Computed values

1. tetragonal barium tetrafluorostannate: HSE calculated band gap 4.58 eV
2. monoclinic lithium platinate (Li2PtO3) (C2/m): DD-r2SCANH with spin-orbit coupling calculated band gap 4.25 eV; vs experiment: band gap = 2.3 eV (UV-visible reflectance)
3. orthorhombic AlPtLa (Pnma): HSE calculated band gap 0.00 eV
4. hexagonal RhAcP (P63/mmc): r2SCAN+rVV10 calculated band gap 0.00 eV
5. Tl2PdI4Br2 (P21/c): HSE calculated band gap 0.75 eV
6. rhombohedral Ni6Mg4SiP (R-3m): r²SCAN calculated band gap 0.00 eV
7. trigonal rubidium aluminum molybdate (RbAlMo2O8) (P-3m1): HSE calculated band gap 5.43 eV
8. hexagonal PbRa2K4As4 (P63cm): HSE calculated band gap 0.83 eV
9. TlCaIBr2 (Pnma): HSE calculated band gap 4.39 eV
10. Li2CaGeO4 (I-42m): HSE calculated band gap 6.22 eV
11. cubic Al2BeS4 (Fd-3m): GGA-PBE calculated band gap 2.19 eV
12. CuTa(BO3)2 (P-1): HSE calculated band gap 3.31 eV
13. tetragonal Ni9TiSi2 (P4/mmm): r²SCAN calculated band gap 0.00 eV
14. trigonal LaBaKI6 (P-31c): HSE calculated band gap 4.35 eV
15. tetragonal CuPN2 (I-42d): HSE calculated band gap 3.33 eV
16. monoclinic VThLaN4 (P21): HSE calculated band gap 2.58 eV
17. orthorhombic CoFeB (Fmmm): GGA-PBE calculated band gap 0.00 eV
18. Au3AlCl6 (C2/m): HSE calculated band gap 3.12 eV
19. trigonal Pt2HgSe3 (P-3m1): r²SCAN calculated band gap 0.00 eV
20. orthorhombic IrNb2Ta3B2 (Amm2): r²SCAN calculated band gap 0.00 eV
21. tetragonal SnSrN2 (I-42d): HSE calculated band gap 2.18 eV
22. rhombohedral magnesium hexafluorostannate (MgSnF6) (R-3): HSE calculated band gap 7.80 eV
23. β-sodium disulfide: GW (G0W0@r2SCAN) calculated band gap 3.46 eV
24. orthorhombic PdC2N2 (Cmmm): HSEsol calculated band gap 5.07 eV